First-principles data

spinel CdTm₂S₄ (using the r²SCAN-relaxed structure) was studied in G0W0 and the Wannier-Mott model, for the lowest exciton, which may be dark or indirect (remark: with the binding by the Wannier–Mott model; 4f levels left out), where its calculated optical gap equals 2.72 eV. In experiments on CdTm2S4 (Fd-3m), the band gap is 2.4 eV (spinel).
KSb₅S₈ in Pc (lattice parameters and atomic positions from r2SCAN+rVV10) was studied in G0W0 and the Wannier-Mott model, for the lowest exciton, which may be dark or indirect (remark: with the binding by the Wannier–Mott model), where its calculated optical gap equals 2.25 eV. In the lab, it shows an optical gap of 1.82 eV (crystalline).
Within r2SCAN+rVV10 with independent particles and HSE06's gap, where absorption reaches 1 per μm, BiRbGeS₄ in P2₁/c (lattice parameters and atomic positions from r2SCAN+rVV10) (remark: by direct transitions alone, 0.32 eV above the indirect gap) is found to have a calculated optical gap of 2.90 eV. In experiments on BiRbGeS4 (monoclinic), the band gap is 2.23 eV.
Within r2SCAN+rVV10 with independent particles and HSE06's gap, where absorption reaches 1 per μm, BiCsGeS₄ in P2₁/c (lattice parameters and atomic positions from r2SCAN+rVV10) (remark: by direct transitions alone, 0.32 eV above the indirect gap) is found to have a calculated optical gap of 2.90 eV. Experimentally, BiCsGeS4 (monoclinic) has a band gap of 2.28 eV.
CoBr2 in P-3m1 (on the r2SCAN+U+rVV10 structure) was studied in r2SCAN+U+rVV10 with independent particles and HSE06's gap, where absorption reaches 1 per μm, where its calculated optical gap equals 3.87 eV. In experiments on CoBr2 (P-3m1), the band gap is 3.0 eV (film, 1 layer, scanning tunnelling spectroscopy).
KV₂O₁₃I₃ in Ima2 (using the r²SCAN-relaxed structure) was studied in r2SCAN with independent particles and HSE06's gap, where absorption reaches 1 per μm, where its calculated optical gap equals 2.86 eV.
Within r2SCAN+U+rVV10 with independent particles and HSE06's gap, where absorption reaches 1 per μm, CrCl3 in C2/m (on the r2SCAN+U+rVV10 structure) (remark: by direct transitions alone, 0.13 eV above the indirect gap) is found to have a calculated optical gap of 3.99 eV. In the lab, it shows an optical gap of 3.1 eV (monoclinic layered, optical transmission).
TlBiS2 in R-3m (on the r2SCAN+rVV10 structure) was studied in G0W0 and the Wannier-Mott model, for the lowest exciton, which may be dark or indirect (remark: with the binding by the Wannier–Mott model), where its calculated optical gap equals 0.92 eV. In the lab, it shows a band gap of 0.4 eV.
Within r2SCAN with independent particles and HSE06's gap, where absorption reaches 1 per μm, roquesite (InCuS₂) (using the r²SCAN-relaxed structure) is found to have a calculated optical gap of 1.21 eV. In experiments on InCuS2 (I-42d), the band gap is 1.53 eV (chalcopyrite, 300 K).
RbYTe₂O₆ in Pnma (using the r²SCAN-relaxed structure) was studied in G0W0 and the Bethe-Salpeter equation, for the lowest exciton, which may be dark or indirect, where its calculated optical gap equals 4.51 eV.
Within G0W0 and the Bethe-Salpeter equation, for the lowest exciton, which may be dark or indirect, claudetite I (As₂O₃) (lattice parameters and atomic positions from r2SCAN+rVV10) (remark: estimated for the indirect exciton, with the direct one at 5.48 eV) is found to have a calculated optical gap of 5.32 eV. Experiment gives it a band gap of 4.0 eV (monoclinic).
BaPdI₄O₁₂ in P1 (using the r²SCAN-relaxed structure) was studied in r2SCAN with independent particles and HSE06's gap, where absorption reaches 1 per μm (remark: by direct transitions alone, 0.09 eV above the indirect gap), where its calculated optical gap equals 3.95 eV. When it is measured, the band gap is 1.97 eV (UV-vis diffuse reflectance).
potassium silver vanadium sulfide (K₂AgVS₄) in Fddd (lattice parameters and atomic positions from r2SCAN+rVV10) was studied in G0W0 and the Bethe-Salpeter equation, for the lowest exciton, which may be dark or indirect, where its calculated optical gap equals 1.75 eV.
Within G0W0 and the Bethe-Salpeter equation, for the lowest exciton, which may be dark or indirect, rock-salt NaCl in Fm-3m (on the r2SCAN structure) is found to have a calculated optical gap of 7.68 eV. In experiments on NaCl (Fm-3m), the band gap is 8.6 eV (298 K).
cesium samarium cadmium selenide (CsSmCdSe₃) in Cmcm (lattice parameters and atomic positions from r2SCAN+rVV10) was studied in G0W0 and the Wannier-Mott model, for the lowest exciton, which may be dark or indirect (remark: with the binding by the Wannier–Mott model; 4f levels left out), where its calculated optical gap equals 3.52 eV. Experiment gives CsSmCdSe3 (Cmcm) a band gap of 2.45 eV (single crystal, (001) face).
PbCl2-type SnCl₂ (lattice parameters and atomic positions from r2SCAN+rVV10) was studied in G0W0 and the Bethe-Salpeter equation, for the lowest exciton, which may be dark or indirect (remark: estimated for the indirect exciton, with the direct one at 4.49 eV), where its calculated optical gap equals 4.27 eV. In experiments on it, the band gap is 3.9 eV.